DFT results

Q: What does r2SCAN give for Sc4ZrSe (C2/c, no. 15)?
A: The average volume per atom is 24 Å^3/atom.

Q: What does PBEsol give for Fe6InSn (P4/mmm)?
A: The heat of formation is 0.1 eV/atom.

Task: estimate the vdW-DF2 result for CoHgF2 (R-3m) (spins parallel).
Answer: net magnetic moment μ 0.7 μ_B/atom

Task: estimate the HSE06 result for LiAg2TaSe4 (I-4, no. 82) ([100] axis strained uniaxially by -3%) (remark: doubtful).
Answer: harmonic average of the effective mass of holes over crystal directions 0.886 m₀

Task: estimate the rev-vdW-DF2 result for PtAgCuAl (Pmmm, no. 47) ([010]–[100] shear strain: +1.5%).
Answer: density of states within about 0.2 eV of the Fermi energy 0.376 states/eV per atom, Fermi-surface average of vF 7.053 10⁵ m/s, strain energy 0.940 meV per atom and shear stress σs 1.357 GPa

Q: What does PET-OMat-S (machine-learned potential) give for CaLaGaSi (Amm2, no. 38)?
A: The heat of formation is -0.6 eV/atom.

Q: What does SG4 give for AuIn4P2 (C2/m, no. 12)?
A: The density of states within about 0.2 eV of the Fermi energy is 0.337 states/eV per atom.

Q: What does r2SCAN give for Ca5PdCu4 (P4/mmm)?
A: The heat of formation is -0.1 eV/atom.

Task: estimate the PBEsol result for RuVMo2N2 (Amm2).
Answer: average volume per atom 11 Å^3/atom

Task: estimate the LDA+SOC result for L12 TiCo3 (Pm-3m, no. 221) (+3% equibiaxial strain in (110), other strain components zero).
Answer: density of states within about 0.2 eV of the Fermi energy 1.519 states/eV per atom, max. atomic spin moment ms 0.943 μ_B and magnitude of the largest atomic orbital magnetic moment 0.056 μ_B

Task: estimate the BEEF-vdW result for Ni2CoAl5 (Imm2, no. 44).
Answer: density of states within about 0.2 eV of the Fermi energy 0.373 states/eV per atom

Task: estimate the HSE12s+SOC result for La2Cu2O5 (Pbam, no. 55) (+2.4% isotropic strain within the (001) plane).
Answer: density of states within about 0.4 eV of the Fermi energy 0.191 states/eV per atom

Task: estimate the r2SCAN result for Ir2Ni (P-3m1, no. 164) (+0.75% isotropic strain within the (11-20) plane).
Answer: theoretical band gap 0.0 eV

Q: What does LDA give for B2 NiAl?
A: The density of states within about 0.2 eV of the Fermi energy is 0.398 states/eV per atom and the Fermi-surface average of vF is 7.561 10⁵ m/s.

Q: What does HSE06 give for MgYRh2Ge2 (P-3m1)?
A: The theoretical band gap is 0.0 eV.

Task: estimate the WC result for Sn3Te4 (C2/m, no. 12).
Answer: density of states within about 0.2 eV of the Fermi energy 0.545 states/eV per atom

Task: estimate the SG4 result for SrBi2S4 (Cmcm, no. 63).
Answer: electron band mass 0.22 m₀

Q: What does r2SCAN give for Sc4In2GaN7 (I4mm, no. 107) (+2.4% strain along the [001] axis, no transverse cell relaxation)?
A: The nearest-neighbor distance averaged over all atoms is 2.222 Å, the minimum first-shell distance around Ga is 2.147 Å and the longest Ga–X distance (X = first-shell neighbor) is 2.268 Å.

Task: estimate the r2SCAN+rVV10 result for HfNbPtS6 (P3m1, no. 156) (-4.5% isotropic strain within the (0001) plane).
Answer: density of states within about 0.2 eV of the Fermi energy 0.244 states/eV per atom

Q: What does HSE06 give for KAlTe2 (I4/mcm, no. 140)?
A: The theoretical band gap is 2.5 eV.

Q: What does LDA give for AuS (P63/mmc, no. 194) (remark: doubtful)?
A: The structural energy difference relative to the P21/c form is 262.0 meV per atom.

Task: estimate the PBEsol result for VNbWRu3 (P4mm, no. 99) (+0.8% isotropic strain within the (001) plane).
Answer: theoretical band gap 0.0 eV

Q: What does r2SCAN+rVV10 give for W4SeTe7 (Pm, no. 6) ([100] axis strained uniaxially by +1.6%)?
A: The electron band mass is 0.51 m₀.

Task: estimate the r2SCAN result for WMoAuAl5 (Pmm2, no. 25).
Answer: bulk modulus K 165 GPa

Q: What does HSE06 give for RbMnSb (P4/nmm, no. 129) (lattice parameters set to RbMnBi values)?
A: The theoretical direct band gap is 1.617 eV and the max. atomic spin moment ms is 4.379 μ_B.
Measurements on unstrained RbMnSb (P4/nmm) find an ordered moment of 4.22 μB (for Mn, at 9.9 K, by neutron diffraction).

Q: What does LDA+SOC give for Ga3BN2P2 (P3m1, no. 156)?
A: The theoretical band gap is 0.0 eV.

Q: What does SevenNet-0 (machine-learned potential) give for Hf4MgN2Te (P-6m2, no. 187) (remark: without LO-TO splitting)?
A: The highest phonon wavenumber at q = 0 (without LO–TO splitting) is 413 cm-1.

Q: What does SCAN give for K2NiF4-type Ca2GeO4 (+1.5% isotropic strain within the (100) plane)?
A: The average volume per atom is 12 Å^3/atom.
When unstrained Ca2GeO4 (Pnma) is measured, the volume is 14.46 Å³/atom (295 K, diffraction).

Q: What does PBEsol give for Cs2Eu2AsSb (P4mm, no. 99)?
A: The ρ is 5.263 g/cm^3, the nearest-neighbor distance averaged over all atoms is 3.298 Å, the a-axis length is 5.325 Å, the length of lattice vector c is 8.527 Å and the average of the 4 shortest interatomic distances from the Eu site is 3.118 Å.

Task: estimate the HSE06 result for Ba2AgSbO6 (I4/m) (-1.2% uniaxial strain along [001]).
Answer: strain energy 0.582 meV per atom and stress along the uniaxial loading direction (positive for tension) -1.043 GPa

Q: What does PET-MAD-S 1.6 (machine-learned potential) give for Cu2SiTe3 (Cm, no. 8) (Cm ordered phase)?
A: The heat of formation is -0.1 eV/atom.

Task: estimate the r2SCAN result for NbAl6 (C2/m, no. 12) ([001] axis strained uniaxially by +1.6%).
Answer: longest Nb–X distance (X = first-shell neighbor) 2.872 Å and average transverse strain -0.340 %